[GGA-PBEsol] Ge1 Mo1 Si3 W1 [Amm2, no. 38]: bulk modulus = 216 GPa
[GGA-PBEsol] cubic TiS2 [Fd-3m]: bulk modulus = 53 GPa [experiment: TiS2 (P-3m1): bulk modulus = 45.9 GPa (by x-ray diffraction under pressure)]
[MACE-MPA-0 (machine-learned potential)] Hf3ScTi4Sb4 [I4mm]: bulk modulus = 116 GPa
[GGA-PBEsol] Cd1 K1 Li1 S2 [I-4m2, no. 119]: bulk modulus = 27 GPa
[PET-OMAD-S (machine-learned potential)] cinnabar-type HgSe: bulk modulus = 29 GPa [experiment: HgSe (F-43m): bulk modulus = 51.66 GPa (ultrasonic elastic constants)]
[r²SCAN] La1 Se2 Tl1 [R-3m, no. 166]: bulk modulus = 38 GPa
[HISS] Cs3LaSc2S6 [Cm]: bulk modulus = 47 GPa
[SevenNet-0 (machine-learned potential)] Mg2 O4 Zr1 [C2/m, no. 12]: bulk modulus = 125 GPa